revTPSS gives a sheet of orthorhombic titanium trisulphide (Cmcm) (2-layer slab) a VBM depth below vacuum of 5.29 eV.
r2SCAN+SOC predicts that tetragonal HfCuGe2 (P4/nmm) has a DOS within ~0.4 eV of E_F of 0.348 states/eV per atom.
DFT (PBEsol) predicts that tetragonal ordered Mg4Ag3Al0.5Ga0.5 (I4/mmm) has a formation energy per atom of -0.19 eV/atom.
r2SCAN meta-GGA gives tetragonal Pd5Au (P4/mmm) a calculated VBM–CBM gap of 0.00 eV.
WC gives a (001) film of ZrTiSn (thickness t ≈ 8 Å (ordered-cell indices)) an E_vac − E_F of 3.25 eV.
r2SCAN meta-GGA predicts that the neutral Ga_{Y} defect in tetragonal YScGa (P4/nmm) (periodic cell with 24 atoms) has an average displacement of first-nearest-neighbor atoms away from the defect site of -0.026 Å and a largest displacement magnitude among host-lattice atoms of 0.192 Å.
DFT-LDA gives the monoclinic FeCoSb4(1 1 0) surface (P2/m) (slab thickness = 8.4 Å) (remark: doubtful) an E_vac − E_F of 4.67 eV.
DFT (PBEsol) gives the orthorhombic HfTi2N(1 0 0) surface (Cmmm) (slab thickness = 6.8 Å) a specific surface energy of 2.15 J m-2.
r2SCAN+rVV10 predicts that the Mn_{Pd} defect in cubic PdIn (Pm-3m) (1 in every 16 substituted) (remark: doubtful) has a net spin magnetic moment per cell of 3.296 Bohr magnetons.
r2SCAN meta-GGA gives the neutral Vac_{Rh} defect in cubic ScRhZn4 (F-43m) (periodic cell with 24 atoms) (remark: doubtful) a net spin magnetic moment per cell of 1 Bohr magnetons.
PET-MAD-S 1.6+D3(BJ) (machine-learned potential) gives Bi2PoSe2 (R3m) an incompressibility of 35 GPa.
DFT (PBEsol) gives the tetragonal ThAu2Si2(1 0 0) surface (I4/mmm) (slab thickness = 8.6 Å) a DOS within ~0.2 eV of E_F of 0.503 states/eV per atom.
DFT (PBEsol) predicts that orthorhombic InAl2NP2 (Imm2) has a volume of 18.2 Å3/atom.
HSE06 hybrid DFT predicts that the (10-10) surface of MnNi5 (P-62m) (7.4 Å film) has a DOS within ~0.2 eV of E_F of 0.226 states/eV per atom, a spin polarization ratio near the Fermi energy of 13.46 % and a maximum local spin moment of 3.996 Bohr magnetons.
rVV10 predicts that a sheet of monoclinic ordered Sn0.5Ge0.5S0.75Se1.25 (Pm) (layer count 1) (remark: doubtful: the gap is so narrow that the bands may be inverted) has a conduction-band effective mass of 0.38 m0.
PET-OMat-S (machine-learned potential) predicts that a neutral Bi interstitial in CsMg4SbBi2 (P4/mmm) (32-atom cell, from the pure elements) has a defect formation energy of 1.88 eV.
r2SCAN meta-GGA gives the Ge_{Al} defect in orthorhombic AlSi2O6 (C222) (1 in every 4 substituted) a unit-cell parameter a of 5.086 Å, a cell parameter along the b axis of 9.128 Å, a cell parameter along the c axis of 5.729 Å, a ⟨d_NN⟩ (dopant site, 4-fold coordination) of 1.725 Å and a ΔV_atom/V_atom of -0.668 %.
r2SCAN meta-GGA predicts that monoclinic potassium tetraoxorhenate(VII) (C2/c) has a unit-cell parameter a of 8.056 Å, a cell parameter along the b axis of 12.52 Å and a cell parameter along the c axis of 5.697 Å.
PET-MAD-S 1.6 (machine-learned potential) predicts that the (100) surface of TaRuCu2 (I4/mmm) (5.4 Å film) has a specific surface energy of 2.76 J m-2.
optB88-vdW gives Hf2ZrTiPt4S16 (C2/m) (remark: doubtful: it includes the strain energy of another functional's geometry) a formation energy per atom of -1.01 eV/atom.
r2SCAN meta-GGA predicts that the (010) surface of CaPtPdGa5 (Imm2) (11.0 Å film) has a specific surface energy of 1.05 J m-2.
r2SCAN meta-GGA gives tetragonal distrontium iridium tetroxide (I4/mmm) a DOS within ~0.4 eV of E_F of 0.431 states/eV per atom.
r2SCAN meta-GGA gives tetragonal stannic sulfide (I-42d) a volume of 28.8 Å3/atom.
r2SCAN meta-GGA predicts that Sr2CoOsO6 (I4/m) has a volume of 12.1 Å3/atom.
HSE06 hybrid DFT gives tetragonal HfTa3WC5 (I4mm) a calculated VBM–CBM gap of 0.00 eV.
r2SCAN meta-GGA predicts that CaAuP (P63/mmc) has a unit-cell parameter a of 4.263 Å, a cell parameter along the c axis of 7.949 Å, a crystal density of 7.116 g/cc, a mean nearest-neighbor separation of 2.695 Å and a shortest interatomic distance d_min of 2.461 Å. In experiments on it, a = 4.245, c = 7.87 Å (diffraction).
PET-OMat-S+D3(BJ) (machine-learned potential) gives In8P2SnAs5 (P2) (close pair) a defect pairing energy (negative when pairing is favourable) of -0.376 eV.
rev-vdW-DF2 predicts that the Pt_{Ir} defect in tetragonal VIr (1 in every 16 substituted) has a DOS within ~0.4 eV of E_F of 1.042 states/eV per atom.
optPBE-vdW predicts that cubic Y2IrRh (Fm-3m) has a DOS within ~0.4 eV of E_F of 0.417 states/eV per atom.
PET-OMat-S (machine-learned potential) gives the hexagonal Sc3FeGa3Sn2(10-10) surface (P-62m) (slab thickness = 6.0 Å) a specific surface energy of 0.80 J m-2.
MS-PBEl predicts that the Ta_{Ge} defect in hexagonal dinickel germanide (P63/mmc) (doped with 25% tantalum) has a DOS within ~0.4 eV of E_F of 0.639 states/eV per atom.
r2SCAN meta-GGA gives In substituting for Pd in PdTe2 (P-3m1) (1 in 9) a ΔE_sub of 0.78 eV.